Calculated properties

Tl2AgMnCl6 [I4/m, No. 87] by r²SCAN+U+rVV10 → occupied Mn 3d band center relative to the Fermi level -3.73 eV, per-atom electron population of the occupied Cl(3p) states 5.5, occupied Cl 3p band center relative to the Fermi level -2.68 eV
Ra2Rh3O8 [P-1, No. 2] by r²SCAN shifted to the HSE06 gap → computed absorption onset energy minus bandgap 0.11 eV, direct absorption onset at α = 10 μm⁻¹ 1.63 eV, direct optical absorption coefficient α at λ = 589 nm 44 per μm, ideal solar cell efficiency for a 0.5 μm thick absorber with direct absorption only 27.5 %
CsRbAl2As2O7 [Imm2, No. 44] by r²SCAN shifted to the HSE06 gap → n(0) 1.67, electronic dielectric constant 2.80, n at 589 nm 1.70, optical birefringence (λ → ∞) 0.048, birefringence at 589 nm 0.054, Abbe number Vd 39
Sr5CaAg2 [Immm, No. 71] by r2SCAN → interband ε2 at 3 eV 2.2, interband ε2 at 5 eV 1.6
HfZrPd2 [P4/mmm, No. 123] by r2SCAN → shortest Hf–Pd bond length 2.88 Å, shortest Zr–Pd bond length 2.88 Å
Na7H5O [Cmcm] by r2SCAN → hole effective mass along the a axis 0.81 m_e
YRhAl [Pnma, No. 62] by r2SCAN → formation energy -0.96 eV per atom
CsRbFeF6 [I-4m2, No. 119] by r²SCAN+U → shortest Fe–F bond length 1.77 Å, shortest Cs–F bond length 3.09 Å, shortest Rb–F bond length 3.09 Å
Al3O3N [Pnma, No. 62] by r2SCAN → c-axis electron effective mass 0.37 m_e, effective electron mass in the b direction 0.38 m_e, electron effective mass along the a axis 0.41 m_e
CoRh2InB [P4/mmm, No. 123] by r2SCAN → shortest Co–B bond length 1.97 Å, shortest Rh–B bond length 2.05 Å, shortest Rh–In bond length 2.85 Å
Pd6GaAl [Cmmm, No. 65] by r2SCAN → mean ε2 over 800–2500 nm (interband only, no Drude term) 37
MgIrBi [F-43m, No. 216] by r2SCAN → formation energy -0.19 eV per atom
RbSrVCl6 [P312, No. 149] by r²SCAN+U+rVV10 shifted to the HSE06 gap → ordinary-ray index of refraction at a wavelength of 589 nm 1.68, index of refraction for c-polarized light (589 nm) 1.66
Cs2KTl3Br6 [C2/m] by r²SCAN+rVV10 → Vzz(Cs) -3.18 ×10²¹ V/m², quadrupole asymmetry parameter for cesium 0.98, absolute value of the nuclear quadrupole coupling constant of cesium 0.264 MHz, highest ν_NQR(Cs) 0.051 MHz, Vzz(K) -1.43 ×10²¹ V/m², quadrupole asymmetry parameter for potassium 0.67
BaNb(PO4)2 [C2/m, No. 12] by r2SCAN → stiffness coefficient c11 79.1 GPa, stiffness coefficient c12 49.9 GPa, stiffness coefficient c13 27.7 GPa, stiffness coefficient c22 162 GPa, stiffness coefficient c23 76.4 GPa, stiffness coefficient c33 107 GPa
hcp Ag by r2SCAN → average volume per atom 17.3 A^3/atom; vs lab value: volume = 17.81 Å³/atom (diffraction)
CsAcO2 [P63/mmc, No. 194] by r2SCAN → Bader partial charge averaged over Cs sites 0.78 e, Bader partial charge averaged over Ac sites 2.18 e, Bader partial charge averaged over O sites -1.48 e
Ti9Zn2Ga [P4/mmm] by r2SCAN → per-atom electron population of the occupied Ti(3d) states 3.0, occupied Ti 3d band center relative to the Fermi level -1.19 eV, per-atom electron population of the occupied Zn(3d) states 9.9, occupied Zn 3d band center relative to the Fermi level -6.99 eV, per-atom electron population of the occupied Ga(4s) states 1.2, occupied Ga 4s band center relative to the Fermi level -7.00 eV
Rh6In2Sn3B2 [P-62m, No. 189] by r2SCAN → interband ε2 at 3 eV 13, interband ε2 at 5 eV 9.9
W3Mo5 [Amm2] by r2SCAN → partial DOS of W 5d states at EF per eV and W atom 0.33, partial DOS of Mo 4d states at EF per eV and Mo atom 0.42
MgTi4S8 [R-3m] by r2SCAN → per-atom electron population of the occupied Ti(3d) states 2.7, occupied Ti 3d band center relative to the Fermi level -3.53 eV, per-atom electron population of the occupied S(3p) states 4.7, occupied S 3p band center relative to the Fermi level -3.76 eV
CeRuH4 [Cmcm, No. 63] by r2SCAN → shortest Ru–H bond length 1.68 Å, shortest Ce–H bond length 2.48 Å
CuAg14Au [Amm2, No. 38] by r2SCAN → computed fundamental gap including spin–orbit effects 0.00 eV
BiCdSe2Br [Pnma, No. 62] by HSE06 → computed energy gap 2.20 eV